Within r2SCAN+rVV10, W4VSe10 (R3m, No. 160) (300 K) is found to have a median free path (heat carriers) of 160 nm, a median speed (heat carriers) of 2.6 km/s and a median lifetime (heat carriers) of 55 ps. Within DFT-r2SCAN, WLa3O6Cl3 (P6_3/m, No. 176) is found to have a rms displacement at 298 K (La, c) of 0.073 Å, a rms displacement at 298 K (La, perpendicular to c) of 0.074 Å, a rms displacement at 298 K (W, c) of 0.058 Å, a rms displacement at 298 K (W, perpendicular to c) of 0.059 Å, a rms displacement at 298 K (O, c) of 0.079 Å and a rms displacement at 298 K (O, perpendicular to c) of 0.083 Å. PdCaTe (P6_3/mmc, No. 194) was studied in r2SCAN + spin-orbit coupling (remark: The undoped crystal's own electrons and holes change the coefficient by 10 μV/K or more up to 10¹⁸ per cm³ at 300 K, up to 10¹⁹ at 600 K and up to 10²⁰ at 900 K, and the second set's often at heavier doping and lower temperature too. Those values hang on the gap, and on giving electrons and holes the same relaxation time. r2SCAN usually makes a gap too narrow. HSE06 gives these bands a gap of 0.14 eV), where its undoped conductivity over relaxation time (300 K) equals 0.44 ×10¹⁸ per Ω m s, its undoped conductivity over relaxation time (600 K) equals 1.7 ×10¹⁸ per Ω m s and its undoped conductivity over relaxation time (900 K) equals 4.6 ×10¹⁸ per Ω m s. Ba2HoNbO6 (Fm-3m) was studied in DFT-r2SCAN (remark: has imaginary modes), where its electronic permittivity equals 4.45, its refractive index equals 2.11, its birefringence equals 0.000, its reflectance below the gap equals 0.127, its electronic polarisability equals 19.2 Å³ per formula unit and its highest polar longitudinal frequency equals 702 cm-1. rock-salt LaSe (Fm-3m, No. 225) was studied in DFT-r2SCAN, where its electron phonon coupling lambda equals 0.46, its three lowest branches share of lambda equals 81 %, its superconducting temperature equals 0.52 K, its superconducting temperature anisotropic equals 0.60 K, its superconducting temperature by McMillan's formula equals 0.59 K and its superconducting temperature by Allen and Dynes formula equals 0.60 K. In the lab, LaSe (Fm-3m) shows an electron–phonon coupling constant of 0.42 (by McMillan's formula, quoted in Table S2 with specific-heat data) and a superconducting temperature of 1.02 K (NaCl type). UB4O8 (C2/c, No. 15) (300 K) was studied in r2SCAN+U, where its median free path (heat carriers) equals 70 nm, its median speed (heat carriers) equals 3.2 km/s and its median lifetime (heat carriers) equals 21 ps. Within DFT-r2SCAN, PdNaPS4 (I4/mcm, No. 140) is found to have an energy of formation of -0.68 eV/atom. Within r2SCAN+rVV10, SnSiS3 (P2_1/c, No. 14) is found to have an isochoric specific heat at 298 K of 0.445 J/(g K). PbCdO3 (Pnma) was studied in HSE06 + spin-orbit coupling, where its undoped carriers of each sign (600 K) equals 2.4e+16 per cm³ and its undoped carriers of each sign (900 K) equals 7e+17 per cm³. ordered Hg0.5Zn0.5Te (Pna2_1, No. 33) was studied in r2SCAN+rVV10, where its rms displacement along one axis at 0 K (Hg) equals 0.047 Å, its rms displacement along one axis at 0 K (Zn) equals 0.051 Å and its rms displacement along one axis at 0 K (Te) equals 0.041 Å. Sr3SiO5 (P4/ncc, No. 130) was studied in DFT-r2SCAN, where its mean phonon frequency (Sr) equals 139 cm-1, its mean phonon frequency (Si) equals 592 cm-1 and its mean phonon frequency (O) equals 409 cm-1. Cr5CsS8 (C2/m, No. 12) (600 K) was studied in DFT-r2SCAN, where its lattice thermal conductivity (a) equals 2.1 W/(m K), its lattice thermal conductivity (b) equals 6.2 W/(m K) and its lattice thermal conductivity (c) equals 1.8 W/(m K). Conduction electrons in ZrP2O6F2 (P-3m1, No. 164) was studied in r2SCAN + spin-orbit coupling, where its highest power factor over relaxation time (300 K) equals 8.4 ×10¹⁰ W/(m K² s), its highest power factor over relaxation time (600 K) equals 17 ×10¹⁰ W/(m K² s) and its highest power factor over relaxation time (900 K) equals 26 ×10¹⁰ W/(m K² s). In5CsS8 (C2/m, No. 12) was studied in DFT-r2SCAN, where its highest phonon frequency equals 348 cm-1, its highest longitudinal phonon frequency at gamma equals 348 cm-1, its mean phonon frequency equals 175 cm-1, its Debye temperature of the mean phonon frequency equals 336 K, its widest phonon gap equals 10 cm-1 and its zero point energy equals 32.5 meV/atom. Within HSE06 + spin-orbit coupling, p-type conduction in Ga2Cu2TeS3 (C2, No. 5) is found to have a highest power factor over relaxation time (with a coefficient of at least 100 microvolt per K, 300 K) of 11 ×10¹⁰ W/(m K² s). ZrAsO4 (Cm, No. 8) was studied in DFT-r2SCAN (remark: signs depend on the cell's orientation), where its piezoelectric stress coefficient (e31) equals 0.15 C/m², its piezoelectric stress coefficient (e32) equals -0.36 C/m², its piezoelectric stress coefficient (e33) equals -0.10 C/m² and its piezoelectric stress coefficient (e35) equals 0.15 C/m².